[DFT (r2SCAN)] CaGdTl2 (space group P4/mmm, no. 123): computed band gap = 0.0 eV
[DFT (r2SCAN)] Ca2BiNbO6 (space group R3, no. 146): computed band gap = 3.3 eV
[hybrid DFT (HSE06)] Y3Bi(CN2)6 (space group R3, no. 146): computed band gap = 4.3 eV
[hybrid DFT (HSE06)] Zn2AlSiPSe4 (space group C222, no. 21): computed band gap = 2.7 eV
[DFT (PBEsol)] Ni2MnGa (space group Fm-3m): computed band gap = 0.0 eV; vs experiment: Ni2MnGa (phase not stated): band gap 0 eV (metallic, no gap)
[DFT (r2SCAN)] Sr2(O2)(OH)2 (space group C2/m, no. 12): computed band gap = 3.4 eV
[hybrid DFT (HSE06)] FeSi22O44(PO4) (space group P1, no. 1): computed band gap = 5.2 eV
[hybrid DFT (HSE06)] CrTi4TaO12 (space group Cmmm): computed band gap = 3.3 eV
[hybrid DFT (HSE06)] Sr4SnTeSe (space group I212121, no. 24): computed band gap = 1.1 eV
[r2SCAN+rVV10] Ca2O(O2) (space group P2/c, no. 13): computed band gap = 3.9 eV
[r2SCAN+rVV10] Ba2Ag3C8 (space group R-3m, no. 166): computed band gap = 0.0 eV
[DFT (r2SCAN)] TaVC (space group P3m1, no. 156): computed band gap = 0.0 eV
[DFT (r2SCAN)] germanium dioxide (space group C2/m, no. 12): computed band gap = 2.6 eV; vs experiment: GeO2 (rutile, P42/mnm): band gap 4.68 eV (10 K, optical absorption)
[hybrid DFT (HSE06)] perovskite SrHfS3 (space group Pnma): computed band gap = 2.3 eV
[hybrid DFT (HSE06)] La3Bi5O8I8 (space group P4mm, no. 99): computed band gap = 2.4 eV
[DD-r2SCANH with spin-orbit coupling] Mg4TeSe3 (space group R-3m): computed band gap = 1.3 eV
[r2SCAN+rVV10] ordered MgPtW1.5Mo0.5S8 (space group Cmm2, no. 35): computed band gap = 0.9 eV
[DFT (r2SCAN)] Mg4PoSe3 (space group R-3m) (remark: without spin-orbit coupling): computed band gap = 0.3 eV
[r2SCAN+rVV10] ZrO(SeO3) (space group Pnma): computed band gap = 4.2 eV
[DFT (r2SCAN)] CrPt4Ga2 (space group Ibam): computed band gap = 0.0 eV
[PBE0] YVO4 (space group I41/amd): computed band gap = 5.4 eV; vs experiment: band gap 3.8 eV (zircon, single crystal, optical absorption and reflectance)
[GW (G₀W₀@r2SCAN)] Ac3Sb2N (space group Pnma, no. 62), start: r²SCAN: computed band gap = 0.7 eV
[r2SCAN+rVV10] ZnNiF6 (space group R-3): computed band gap = 1.9 eV
[hybrid DFT (HSE06)] Ni3CrO4(SO4)2 (space group P-1, no. 2): computed band gap = 3.3 eV
[r2SCANh] copper(I) sulfide (space group P43212, no. 96): computed band gap = 1.6 eV; vs experiment: Cu2S (chalcocite, orthorhombic): band gap 1.2 eV (direct)
[DFT (r2SCAN)] CuHg2Ga (space group I4/mcm, no. 140): computed band gap = 0.0 eV
[HSE06+D3] Ga2SiTe (space group I-42d): computed band gap = 1.4 eV
[hybrid DFT (HSE06)] CsGaSb4Si2Se12 (space group P-42c): computed band gap = 2.4 eV
[HSE06+D3] LuGeSe3 (space group P21/c, no. 14): computed band gap = 2.2 eV
[hybrid DFT (HSE06)] CsThAgPo3 (space group Cmmm): computed band gap = 1.5 eV
[DFT (r2SCAN)] Pt2PbTe (space group P-6m2, no. 187): computed band gap = 0.0 eV
[hybrid DFT (HSE06)] HgOS (space group Ama2, no. 40): computed band gap = 3.0 eV